Simulation summary

tungsten dinitride (space group Fd-3m), N-site S, 1/16 substitution | r²SCAN | a-axis lattice constant 8.379 Å | avg. dopant–NN distance (2 neighbors) 2.318 Å | relative change in volume per atom -4.369 %
platinum ditelluride (space group P-3m1), Pt-site Cd, 1/9 substitution | r²SCAN | a-axis lattice constant 4.073 Å | unit-cell edge length c 5.592 Å | avg. dopant–NN distance (6 neighbors) 2.900 Å | relative change in volume per atom 2.408 %
L12-ordered CoPt3, Pt-site Mn, 1/24 substitution | GGA-PBEsol | a-axis lattice constant 3.823 Å | avg. dopant–NN distance (12 neighbors) 2.678 Å | relative change in volume per atom -0.574 %
Sr-Au-Al-Sn compound SrAu2AlSn (space group P4/nmm) | r²SCAN (remark: doubtful: the k-mesh, or the interpolation on it, may be too coarse) | a-axis lattice constant 4.585 Å
TiRh3 (space group P63/mmc), Ru substituting for Rh, 1 in 18 | r²SCAN | a-axis lattice constant 5.459 Å | unit-cell edge length c 4.331 Å | avg. dopant–NN distance (12 neighbors) 2.695 Å | relative change in volume per atom -0.022 %
Pt-Cu compound Pt3Cu5 (space group Cmmm), Cu-site Li (site 1 of 3), 1/20 substitution | r²SCAN | a-axis lattice constant 7.188 Å | cell length b 7.597 Å | unit-cell edge length c 3.820 Å | avg. dopant–NN distance (12 neighbors) 2.644 Å | relative change in volume per atom 0.082 %
La-Pt-Ga-Al compound La2Pt3Ga4Al (space group P-4m2), La-site Ba, 1/8 substitution | r²SCAN | a-axis lattice constant 4.323 Å | unit-cell edge length c 10.66 Å | avg. dopant–NN distance (16 neighbors) 3.427 Å | relative change in volume per atom 1.255 %
Nb-Au-Ni compound NbAu6Ni (space group P4/mmm) | r²SCAN | a-axis lattice constant 4.089 Å | unit-cell edge length c 8.031 Å | ρ_calc 16.49 g/cc | average nearest-neighbor distance ⟨d_NN⟩ 2.843 Å | mean interatomic distance between nickel and its 12 nearest neighbouring atoms 2.848 Å
BaVS2O8 (space group R-3), W substituting for V, 1 in 4 | r²SCAN | a-axis lattice constant 4.939 Å | unit-cell edge length c 22.13 Å | avg. dopant–NN distance (6 neighbors) 2.184 Å | relative change in volume per atom 0.545 %
Sc2TiInO (space group P4/mmm), V substituting for Ti, 1 in 6 | r²SCAN | a-axis lattice constant 4.491 Å | unit-cell edge length c 4.138 Å | avg. dopant–NN distance (2 neighbors) 2.095 Å | relative change in volume per atom -0.178 %
V3Rh5 (space group Amm2) | r²SCAN | a-axis lattice constant 4.290 Å | cell length b 5.396 Å | unit-cell edge length c 9.273 Å; vs measured: a = 4.32, b = 5.42, c = 9.276 Å (on the paper's own axes)
chromium tungsten nitride CrWN2 (space group Cm), Cr-site Al, 1/8 substitution | GGA-PBEsol | a-axis lattice constant 4.923 Å | cell length b 2.870 Å | unit-cell edge length c 5.502 Å | avg. dopant–NN distance (6 neighbors) 2.041 Å | relative change in volume per atom -0.085 %
indium gallium aluminum phosphide InGa3AlP5 (space group P1) | r²SCAN | a-axis lattice constant 3.917 Å | cell length b 5.552 Å | unit-cell edge length c 10.38 Å
calcium platinum silicide CaPt4Si2 (space group P4_2/mnm) | r²SCAN | a-axis lattice constant 7.800 Å | unit-cell edge length c 3.780 Å
sodium silver indium telluride NaAgIn2Te4 (space group I-4), Na-site K, 1/4 substitution | r²SCAN | a-axis lattice constant 6.849 Å | unit-cell edge length c 12.57 Å | avg. dopant–NN distance (4 neighbors) 3.246 Å | relative change in volume per atom 1.860 %
Sb2Se2Te (space group R-3m), As substituting for Sb, 1 in 14 | r²SCAN+rVV10 | a-axis lattice constant 4.114 Å | unit-cell edge length c 29.78 Å | avg. dopant–NN distance (6 neighbors) 2.906 Å | relative change in volume per atom -0.077 %
AgBHg2Se4 (space group I-4), Hg-site Ga (site 1 of 2), 1/8 substitution | r²SCAN | a-axis lattice constant 5.921 Å | unit-cell edge length c 10.93 Å | avg. dopant–NN distance (4 neighbors) 2.465 Å | relative change in volume per atom -0.827 %
Ta-Mo compound Ta4Mo5 (space group I4/mmm), Ta-site Zr, 1/12 substitution | r²SCAN | a-axis lattice constant 9.686 Å | unit-cell edge length c 3.206 Å | avg. dopant–NN distance (14 neighbors) 3.017 Å | relative change in volume per atom 0.674 %
ordered Sc0.5In0.5N (space group Pmc2_1), Sc-site Sn, 1/8 substitution | r²SCAN | a-axis lattice constant 3.552 Å | cell length b 6.105 Å | unit-cell edge length c 5.572 Å | avg. dopant–NN distance (4 neighbors) 2.096 Å | relative change in volume per atom 1.164 %
Co-Pt-Ni compound CoPt3Ni3, slab cut parallel to the (010) plane, slab thickness of about 7 Å, surface indexed in the ordered cell | GGA-PBEsol | a-axis lattice constant 2.649 Å | cell length b 18.59 Å | average nearest-neighbor distance ⟨d_NN⟩ 2.480 Å | distance between the outermost atomic planes 5.782 Å
La-Ni-In compound LaNi2In (space group P6_3/mmc), La-site Y, 1/8 substitution | r²SCAN | a-axis lattice constant 4.435 Å | unit-cell edge length c 9.287 Å | avg. dopant–NN distance (2 neighbors) 2.754 Å | relative change in volume per atom -1.571 %
Nb-Co-Ni compound Nb2CoNi3 (space group P6_3/mmc), Co-site Fe, 1/6 substitution | r²SCAN | a-axis lattice constant 4.785 Å | unit-cell edge length c 7.824 Å | avg. dopant–NN distance (6 neighbors) 2.392 Å | relative change in volume per atom 1.226 %
rubidium palladium platinum oxide Rb2PdPtO4 (space group Pm) | r²SCAN | a-axis lattice constant 4.785 Å | cell length b 5.982 Å | unit-cell edge length c 6.467 Å
In8As7Sb (space group P-4m2) | r²SCAN | a-axis lattice constant 8.720 Å | unit-cell edge length c 6.168 Å
Ca3Ni7Zn2 (space group C2/m), In substituting for Zn, 1 in 6 | r²SCAN | a-axis lattice constant 8.848 Å | cell length b 5.109 Å | unit-cell edge length c 8.505 Å | avg. dopant–NN distance (6 neighbors) 2.549 Å | relative change in volume per atom 1.787 %
Ag-Al compound AgAl6 (space group R-3m), Ag-site Pb, 1/4 substitution | r²SCAN | a-axis lattice constant 2.876 Å | unit-cell edge length c 48.87 Å | avg. dopant–NN distance (12 neighbors) 2.953 Å | relative change in volume per atom 3.395 %
AsCoO4 (space group Imma) | r²SCAN | a-axis lattice constant 5.624 Å | cell length b 5.632 Å | unit-cell edge length c 7.887 Å
Mo2S3Se5V2 (space group Pm) | r²SCAN+rVV10 | a-axis lattice constant 5.658 Å | cell length b 3.261 Å | unit-cell edge length c 12.55 Å
gamma-molybdenum monocarbide | GGA-PBEsol | a-axis lattice constant 2.891 Å | unit-cell edge length c 2.806 Å; vs measured: a = 2.898, c = 2.809 Å (γ, x-ray diffraction)
Mn-Pd-Ga compound MnPd2Ga (space group I4/mmm) | r²SCAN | a-axis lattice constant 4.032 Å | unit-cell edge length c 7.155 Å | ρ_calc 9.638 g/cc | average nearest-neighbor distance ⟨d_NN⟩ 2.695 Å | minimum distance between any two atoms 2.695 Å
HgZnSeTe (space group R3m) | r²SCAN | a-axis lattice constant 4.348 Å | unit-cell edge length c 42.51 Å
yttrium scandium indium nitride Y3Sc2InN6 (space group P4mm) | r²SCAN | a-axis lattice constant 3.364 Å | unit-cell edge length c 14.14 Å